Calculated properties

Formula; Space group; Case; experiment; Functional; Remark; Total magnetic moment per atom [μ_B/atom]
Ni₈Pt; No. 139; spins ferromagnetic; -; DFT-r2SCAN; -; 0.72
Ag2MnSiSe4; I-4; -; -; DFT-HSE06; -; 0.00
SnFeRuZr; No. 216; on the lattice of ZrRuFeGe; -; DFT-HSE06; -; 0.00
CrCoY₂O₆; No. 148; -; -; vdW-DF-cx; -; 0.30
VCsSe₂; No. 15; spins alternating (110) planes; -; DFT-HSE06; -; 0.00
FeNi; R-3m; -; FeNi (alloy, Fm-3m): saturation moment per atom 1.64 μB (magnetic induction); WC; -; 1.54
In₄Mn₈TiTa₃; No. 221; -; -; DFT-PBEsol; -; 0.55
Pd₄Mn; No. 2; -0.5% uniaxial strain along [010]; -; DFT (LDA); -; 0.00
BiOsCa₂O₆; No. 148; -; -; LAK; doubtful: the run may have ended in a false, metastable or unconverged electronic or spin state; 0.00
Ni₇PtCuFe₃; No. 47; -; -; DFT-r2SCAN; -; 1.25
CrCsTe₂; No. 160; at 1.5 GPa; -; SCAN; -; 0.75
Ni₇PdPtFe₃; No. 47; -; -; PBEsol+SOC; -; 1.13